KEuS2 (R-3m): calculated and measured properties

Volume. Calculations give 26.87 Å³/atom with r2SCAN+rVV10, 27.38 Å³/atom with r2SCAN meta-GGA and 27.7 Å³/atom with DFT (PBE). In the lab it is 26.45 Å³/atom (302 K, diffraction).